When WGe2(001) surface [Pnma] (film thickness 8.5 Å) is calculated with DFT-r2SCAN, the work function is 4.13 eV.
We ran DFT-r2SCAN on PdRuV6 [Pm-3] and found that its density of states within about 0.4 eV of the Fermi level is 0.889 states/eV per atom.
When W_V in V6HfGe6 [P6/mmm] (on 1 of 18 sublattice sites) is calculated with rVV10, the theoretical gap between filled and empty levels is 0.000 eV.
When a neutral C vacancy (site 3 of 4) in Zr3Ta5C8 [C2/m] (48-atom cell, from the pure elements) is calculated with DFT-r2SCAN, the formation energy is 0.72 eV.
When Cu2Ag3Co(100) surface [C2/m] (film thickness 16.4 Å) is calculated with DFT-HSE06, the density of states within about 0.2 eV of the Fermi level is 0.256 states/eV per atom, the spin polarisation near the Fermi level is -7.99 % and the largest spin moment on one atom is 2.005 μB.
When W2Sc2C3 [C2/m] is calculated with DFT-HSE06, the density of states within about 0.2 eV of the Fermi level is 0.228 states/eV per atom.
When Mo_Ta in Nb5TaC3 [R3] (on 1 of 4 sublattice sites) is calculated with DFT-r2SCAN, the lattice constant a is 5.415 Å, the lattice constant c is 14.89 Å, the mean distance from the doped site to its 3 nearest neighbours is 2.139 Å and the change in volume per atom is -0.436 %.
We ran rigid-ion Morse (force field) on Zr3TiO8 [Cmmm] and found that its volume is 12.2 Å³/atom.
When Mn2AlGa5 [C222] is calculated with DFT-PBEsol, the density of states within about 0.4 eV of the Fermi level is 0.442 states/eV per atom, the spin polarisation near the Fermi level is 28.93 %, the shear modulus (Hill average) is 46.43 GPa, the Young's modulus (Hill average) is 122.5 GPa, the highest zone-centre vibration of the computed cell is 329.7 cm⁻¹ and the largest spin moment on one atom is 2.050 μB.
We ran DFT-PBEsol on a neutral Mn vacancy (site 1 of 3) in Mn5FeCo6 [Cmmm] (36-atom cell, from the pure elements) and found that its formation energy is 2.33 eV.
We ran DFT-HSE06 on neutral V_Ni (site 2 of 5) in Ni10ScLa [Pmmm] (calculated in a cell of 24 atoms) and found that its density of states within about 0.4 eV of the Fermi level is 0.339 states/eV per atom, its spin polarisation near the Fermi level is -21.44 %, its net spin moment of the cell is 9.648 μB and its largest spin moment on one atom is 0.792 μB.
We ran DFT-PBEsol on InFeZr2(110) surface [P4/mmm] (film thickness 6.7 Å) and found that its mean distance to the nearest neighbour is 2.739 Å, its distance between the film's outermost nuclei is 4.649 Å and its shortest distance between two atoms is 2.519 Å.
When TiZrHf4N2 [C2/m] is calculated with DFT-r2SCAN, the density of states within about 0.4 eV of the Fermi level is 0.544 states/eV per atom and the energy of mixing from Hf2TiN and Hf2ZrN in the Immm structure is 19.33 meV/atom.
We ran DFT-HSE06 on Cu2AuMg [P4/mmm] and found that its density of states within about 0.4 eV of the Fermi level is 0.252 states/eV per atom.
As measured, WSSe (P3m1) has an optical gap of 1.9 eV (film, 1 layer, 0 K, photoluminescence). We ran HSEsol on WSSe [Pm] and found that its theoretical widest gap near the Fermi level is 1.363 eV and its theoretical gap between filled and empty levels is 1.363 eV.
We ran DFT-PBEsol on Ga2Al2In3P2As5 [Cm] and found that its shear modulus (Hill average) is 35.87 GPa, its Young's modulus (Hill average) is 91.28 GPa, its highest zone-centre vibration of the computed cell is 415.6 cm⁻¹, its energy of mixing from In3Al4P2As5 and In3Ga4P2As5 in the Cm structure is -0.216 meV/atom, its Poisson's ratio (Hill average) is 0.272 and its Vickers hardness (empirical estimate) is 5.416 GPa.
When Na_Au (next to 10 Au and 2 Sn) in zeta′-SnAu5 (on 1 of 20 sublattice sites) is calculated with DFT-r2SCAN, the density of states within about 0.4 eV of the Fermi level is 0.262 states/eV per atom.
When PbMo3O8 [Immm] is calculated with DFT-PBEsol, the density of states within about 0.4 eV of the Fermi level is 0.510 states/eV per atom, the spin polarisation near the Fermi level is 9.69 % and the largest spin moment on one atom is 0.782 μB.
When AlAu2Sr2(100) surface [Fdd2] (film thickness 5.4 Å) is calculated with DFT-r2SCAN, the density of states within about 0.2 eV of the Fermi level is 0.744 states/eV per atom.
When NdO2(010) surface [C2/m] (film thickness 4.0 Å) is calculated with DFT-PBEsol, the ionization energy is 3.05 eV.
When Bi substituting for Se (site 5 of 7) in Hf2Ta2Se7Te [Pm] (1 in 14) is calculated with rVV10, the density of states within about 0.4 eV of the Fermi level is 0.470 states/eV per atom.
We ran evGW0@PBEsol on Cr2InSc3O12 [Amm2] and found that its median energy of the optical transitions is 8.635 eV.
When neutral V_Pd (site 5 of 5) in BiAuPd14 [P4/mmm] (calculated in a cell of 32 atoms) is calculated with DFT-r2SCAN, the mean outward shift of the defect site's first shell of neighbours is -0.044 Å and the largest shift of a host atom is 0.083 Å.
We ran HSE06+D3(BJ) on a two-dimensional structure of V2PtSe6 [C2/m] (1-layer) (remark: doubtful: it includes the strain energy of another functional's geometry) and found that its formation energy is -0.51 eV/atom.